Calculated properties

ordered Ta1.5Nb1.5Zn (R32), (1+1) SL by SevenNet-0 (machine-learned potential) -> atomic volume 17 Å3/atom
AgInSeTe (R3m) by MACE-MPA-0 (machine-learned potential) -> atomic volume 32 Å3/atom
S4SnTi (P2221), (2+2) SL by r²SCAN -> atomic volume 27 Å3/atom
AlB2-type B2Cr by SevenNet-0 (machine-learned potential) -> atomic volume 8 Å3/atom; vs measured: volume = 7.82 Å³/atom (diffraction)
Pd2V (Immm) by SevenNet-l3i5 (machine-learned potential) -> atomic volume 15 Å3/atom; vs measured: volume = 14.18 Å³/atom (diffraction)
Ni4RhTi (F-43m) by r2SCAN+rVV10 -> atomic volume 12 Å3/atom
MgHfNbC (P2/m), 1 + 1 superlattice by r²SCAN -> atomic volume 17 Å3/atom
ordered BaZn0.5Hg0.5O2 (P2/m), (1+1) SL by GGA-PBEsol -> atomic volume 23 Å3/atom
AgRh2 (P-3m1) by GGA-PBEsol -> atomic volume 14 Å3/atom
LuNbCo4 (F-43m) by r²SCAN (remark: doubtful: the cells may be in different spin or electronic states, so their differences needn't come from the stated change) -> atomic volume 13 Å3/atom
Co3Ni3Pt2 (Pmmm), (1+1) SL by r²SCAN -> atomic volume 12 Å3/atom
TaTi (P4/nmm), 4 + 4 superlattice by r²SCAN -> atomic volume 18 Å3/atom
CuNi3 (C2/m) by MACE-MPA-0 (machine-learned potential) -> atomic volume 11 Å3/atom
AgAuHfHgLi2 (Pc), (2+2) SL by GGA-PBEsol -> atomic volume 17 Å3/atom
AlCuNiZr (P-3m1) by r²SCAN -> atomic volume 15 Å3/atom
ordered Zr0.5Ti0.5PtSi2 (Amm2), (1+1) SL by HSEsol -> atomic volume 15 Å3/atom